DFT results

* nickel tin antimonide (Ni3Sn2Sb2) [No. 8]: DFT-PBEsol formation energy -0.26 eV per atom
* AlN [F-43m]: AM05 formation energy -1.48 eV per atom [experimental value: AlN (wurtzite, P63mc): formation enthalpy -318.4 kJ/mol (300 K)]
* calcium magnesium titanium oxide (CaMgTi2O6) [No. 44]: SevenNet-0 (machine-learned potential) (remark: without LO-TO splitting) highest zone-center phonon frequency 770 cm⁻¹
* β-tin Ge [I41/amd]: GFN1-xTB (tight binding) volume 19.2 Å³ per atom [experimental value: Ge (Fd-3m): volume 22.63 Å³/atom (298 K, diffraction)]